Simulation summary

1. cadmium difluoride [Pnma], on the lattice of CaF2: DFT (PBE) (remark: without LO-TO splitting) ω_max(Γ) 376 cm-1 [expt.: unstrained CdF2 (Fm-3m): highest zone-centre phonon = 315 cm⁻¹ (300 K, Raman scattering)]
2. Nb2CN [P-3m1]: DFT (PBEsol) (remark: without LO-TO splitting) ω_max(Γ) 729 cm-1
3. SnNiPF [P4/mmm]: CHGNet 0.3.0 (machine-learned potential) (remark: without LO-TO splitting) ω_max(Γ) 330 cm-1
4. LiBrF [I4/mmm]: DFT (PBEsol) (remark: without LO-TO splitting) ω_max(Γ) 470 cm-1
5. NbTa2O6 [P-3m1]: MACE-MPA-0 (machine-learned potential) (remark: doubtful: it relaxed to a cell whose proportions differ from the given one's by over 8%; without LO-TO splitting) ω_max(Γ) 507 cm-1
6. SnSi3 [P-4m2]: GFN1-xTB (tight binding) (remark: without LO-TO splitting) ω_max(Γ) 455 cm-1
7. Cu2ZnHfO4 [P-3m1]: MACE-MPA-0 (machine-learned potential) (remark: without LO-TO splitting) ω_max(Γ) 689 cm-1
8. SnGe2Si3N8 [Pm]: PET-MAD-S 1.6 (machine-learned potential) (remark: without LO-TO splitting) ω_max(Γ) 1044 cm-1
9. NbWAl6 [P4/mmm]: PET-MAD-S 1.6 (machine-learned potential) (remark: without LO-TO splitting) ω_max(Γ) 375 cm-1
10. Cs2AgAlCl6 [Fm-3m]: MACE-MPA-0 (machine-learned potential) (remark: without LO-TO splitting) ω_max(Γ) 278 cm-1
11. hcp Pd [P63/mmc], +2% biaxial strain in the (10-10) plane, other dimensions held: DFT (PBEsol) (remark: without LO-TO splitting) ω_max(Γ) 198 cm-1
12. ordered Cd0.5Zn0.5Te [P-4m2], -1.5% uniaxial strain along [100]: DFT (r2SCAN) (remark: without LO-TO splitting) ω_max(Γ) 171 cm-1
13. layered hexagonal scandium(III) nitride: DFT (PBE) (remark: without LO-TO splitting) ω_max(Γ) 497 cm-1 [expt.: ScN (Fm-3m): highest zone-centre phonon = 340.7 cm⁻¹ (film, spectroscopic ellipsometry)]
14. L10 TiGa, +0.8% biaxial strain in the (001) plane: DFT (PBEsol) (remark: without LO-TO splitting) ω_max(Γ) 271 cm-1
15. BaSc2ZrO6 [P4/mmm]: DFT (PBEsol) (remark: without LO-TO splitting) ω_max(Γ) 824 cm-1
16. ZnSn3O4 [I4mm], +2% uniaxial strain along [001], other dimensions held: PBE+D3(BJ) (remark: without LO-TO splitting) ω_max(Γ) 552 cm-1
17. LiCu2 [P-3m1], on the lattice of LiAg2: PET-OMAD-S (machine-learned potential) (remark: without LO-TO splitting) ω_max(Γ) 138 cm-1
18. Co2OS [P-6m2], at 10 GPa: PET-OMat-S (machine-learned potential) (remark: without LO-TO splitting) ω_max(Γ) 365 cm-1
19. AgCu2Br3 [I-4m2]: GFN1-xTB (tight binding) (remark: without LO-TO splitting) ω_max(Γ) 183 cm-1
20. ordered W0.5Mo0.5O3 [P4cc], -1% biaxial strain in the (100) plane: DFT (PBEsol) (remark: without LO-TO splitting) ω_max(Γ) 1040 cm-1
21. ordered Ga0.5Al0.5Sb [P-4m2]: PET-OMat-S (machine-learned potential) (remark: without LO-TO splitting) ω_max(Γ) 319 cm-1
22. L21-TiNi2Al: DFT (LDA) (remark: without LO-TO splitting) ω_max(Γ) 336 cm-1
23. B20 cobalt monosilicide, +1% biaxial strain in the (001) plane: GFN1-xTB (tight binding) (remark: without LO-TO splitting) ω_max(Γ) 405 cm-1 [expt.: unstrained CoSi (P213): highest zone-centre phonon = 420 cm⁻¹ (single crystal, infrared reflectivity)]
24. NbCrC [P3m1]: DFT (PBEsol) (remark: without LO-TO splitting) ω_max(Γ) 670 cm-1
25. ordered Mg0.8Hg0.2O [R-3m]: MACE-MPA-0 (machine-learned potential) (remark: without LO-TO splitting) ω_max(Γ) 581 cm-1
26. Y3Sc3FeSb2 [Amm2]: PET-OMat-S (machine-learned potential) (remark: without LO-TO splitting) ω_max(Γ) 223 cm-1
27. TiN [Fm-3m], on the lattice of HfN: DFT (PBE) (remark: without LO-TO splitting) ω_max(Γ) 295 cm-1
28. akimotoite (magnesium metasilicate) [R-3], +1.5% biaxial strain in the (0001) plane: DFT (r2SCAN) (remark: without LO-TO splitting) ω_max(Γ) 780 cm-1 [expt.: unstrained MgSiO3 (R-3): highest zone-centre phonon = 802 cm⁻¹ (powder, 293 K, Raman spectroscopy)]
29. ordered Ga0.5Al0.5P0.25As0.75 [P-4m2], +1% biaxial strain in the (001) plane, other dimensions held: DFT (r2SCAN) (remark: without LO-TO splitting) ω_max(Γ) 417 cm-1
30. silver tantalate [R-3c], -0.75% uniaxial strain along [0001]: DFT (PBEsol) (remark: without LO-TO splitting) ω_max(Γ) 907 cm-1
31. B2NP [R3m], -2% biaxial strain in the (0001) plane: DFT (LDA) (remark: without LO-TO splitting) ω_max(Γ) 1006 cm-1
32. LaNbO4 [I41/a]: PET-MAD-S 1.6 (machine-learned potential) (remark: without LO-TO splitting) ω_max(Γ) 759 cm-1 [expt.: LaNbO4 (C2/c): highest zone-centre phonon = 803 cm⁻¹ (at room temperature, by Raman spectroscopy, on a polycrystal)]